First-principles data

Within GGA-PBEsol, ZnNiIrMo (I-4m2) is found to have a formation energy of -0.13 eV atom⁻¹.

AlTlCu2SeS3 (P1) was studied in r²SCAN, where its calculated Eg^dir equals 0.281 eV.

Ba2SrY (Pmmm) was studied in GGA-PBEsol, where its VRH Poisson's ratio equals 0.229, its polycrystalline longitudinal elastic wave velocity vl equals 2.666 km s⁻¹, its transverse sound velocity vt of the polycrystalline aggregate equals 1.581 km s⁻¹ and its elastic Debye temperature θD equals 145.8 K.

Within HSE, NaRb2P (P63/mmc) (ε_biax = -0.75% in the (0001) plane) is found to have a calculated electronic band gap of 0.83 eV.

Within EAM (force field), Ru (-1.5% uniaxial deformation along [11-20]) is found to have an average volume per atom of 13.5 Å^3/atom. In experiments on unstrained Ru (P63/mmc), the volume is 13.55 Å³/atom (diffraction).

Within HISS, w-BN (P63mc) is found to have a calculated Eg^dir of 11.05 eV. As measured, BN (hexagonal layered, P63/mmc) has a smallest direct gap of 6.36 eV (film, 300 K, photocurrent excitation spectroscopy).

Within GGA-PBEsol, LaRu2AsP (I4mm) is found to have a formation energy of -0.94 eV atom⁻¹.

RuTi3CN3 (R3m) was studied in PET-MAD-S 1.6 (machine-learned potential) (remark: doubtful: the cell is unstable against strain in DFT), where its elastic stiffness c11 equals 448.6 GPa, its elastic stiffness c12 equals 174.2 GPa, its elastic stiffness c13 equals 111.8 GPa, its elastic stiffness c33 equals 281.0 GPa and its elastic stiffness c44 equals -4.49 GPa.

ScAl5N6 (P3m1) was studied in r2SCANh, where its calculated Eg^dir equals 4.123 eV.

Within r2SCAN+D3(BJ), CdCa2I2Br4 (C2/m) is found to have a crystallographic density Dx of 4.141 g/cm3, a mean NN distance of 2.876 Å, a lattice parameter a of 15.09 Å, a unit-cell parameter b of 4.264 Å, a unit cell dimension c of 9.819 Å and a conventional unit-cell parameter β of 103.6 degrees.

PbBa2F6 (Immm) (+1.6% biaxial strain parallel to (010), zero out-of-plane strain) was studied in r²SCAN, where its min. optical phonon freq. at Γ (imag. as negative) equals -44.91 cm⁻¹.

Within AM05, Si5C3SnGe (Cm) is found to have a calculated electronic band gap of 0.00 eV.

Within B3PW91, Cd2Zn2SeTe3 (R3m) is found to have a calculated Eg^dir of 1.656 eV.

Within GGA-PBEsol, LiCaP (P63/mmc) (remark: without LO-TO splitting) is found to have a highest optical phonon frequency at Γ of 470 cm⁻¹.

BaZrCu (P4/nmm) was studied in BLYP, where its D(E) averaged from about 0.2 eV below to about 0.2 eV above EF equals 1.351 states/eV per atom.

Within HSE12s, GaSi5 (P-6m2) (same cell size and shape as GaAl5) is found to have a calculated electronic band gap of 0.00 eV.

Within optB86b-vdW, ordered Rb0.5K0.5ZnP (P-3m1) is found to have an average volume per atom of 25.0 Å^3/atom.

Within BLYP, Al3NiIrRu (P3m1) is found to have a formation energy of -0.83 eV atom⁻¹.

Ga3P2Sb (Cm) was studied in r2SCAN+SOC, where its calculated Eg^dir equals 0.221 eV. When Ga3P2Sb (alloy, F-43m) is measured, the band gap is 1.7 eV (film, spectroscopic ellipsometry).

Within mBEEF, Rh2In2Sn (P-3m1) (+3% biaxial strain in the (0001) plane) is found to have an average volume per atom of 19.7 Å^3/atom.

Within GGA-PBEsol, V3HfSi2C2 (P3m1) is found to have a formation energy of -0.64 eV atom⁻¹.

Ga2AlBSb4 (P-42m) was studied in r²SCAN, where its elastic Debye temperature θD equals 308.3 K.

Nb2Si (P63/mmc) (same cell size and shape as Hf2Si) was studied in DFT-LDA, where its D(E) averaged from about 0.2 eV below to about 0.2 eV above EF equals 0.915 states/eV per atom.

Within r²SCAN, Pt2WV (Cmmm) is found to have an average volume per atom of 14.7 Å^3/atom.

Within GGA-PBEsol, Ca2BaBr6 (P-31m) (+1.2% uniaxial deformation along [0001]) is found to have a min. optical phonon freq. at Γ (imag. as negative) of 21.75 cm⁻¹.

Within r2SCAN+SOC, RuVNb (I4mm) is found to have a calculated electronic band gap of 0.00 eV.

Within OFR2, CuCo2Nb3 (P-3m1) (+2% uniaxial deformation along [11-20]) is found to have an average volume per atom of 14.1 Å^3/atom.

AlLaTe2 (Pm) was studied in r²SCAN, where its conduction-band effective mass equals 0.42 mₑ.

Within GGA-PBEsol, NiRhSi4 (R-3m) is found to have a D(E) averaged from about 0.2 eV below to about 0.2 eV above EF of 0.190 states/eV per atom, a G_VRH of 46.55 GPa, a Young's modulus E in the Hill approximation of 127.9 GPa, an elastic stiffness c11 of 236.3 GPa, an elastic stiffness c12 of 132.1 GPa and an elastic stiffness c13 of 128.9 GPa.

Within GGA-PBEsol, Sn4Mn (Im-3m) is found to have an elastic stiffness c44 of 26.36 GPa, a largest single-site spin moment (m_max) of 3.122 Bohr magnetons, a VRH Poisson's ratio of 0.277, a polycrystalline longitudinal elastic wave velocity vl of 3.657 km s⁻¹, a transverse sound velocity vt of the polycrystalline aggregate of 2.032 km s⁻¹ and an elastic Debye temperature θD of 231.9 K.

Within GGA-PBEsol, Al6AuCa (P4/mmm) is found to have an elastic stiffness c33 of 134.9 GPa, an elastic stiffness c44 of 50.41 GPa, a VRH Poisson's ratio of 0.272, a polycrystalline longitudinal elastic wave velocity vl of 5.609 km s⁻¹, a transverse sound velocity vt of the polycrystalline aggregate of 3.140 km s⁻¹ and an elastic Debye temperature θD of 386.1 K.

Within r²SCAN, AgNaTe (Cmme) (remark: doubtful: it relaxed to a cell whose proportions differ from the given one's by over 8%) is found to have a min. optical phonon freq. at Γ (imag. as negative) of 39.88 cm⁻¹.